orthorhombic MoNi$_3$ in Pmmn by DFT (PBEsol) → V/N 11.4 Å^3/atom [expt.: volume = 11.90 Å³/atom (diffraction)]
tetragonal In$_2$N$_4$ScY in I$\bar{4}$m2 by HSE06 hybrid DFT → E$_f$ -0.85 eV atom⁻¹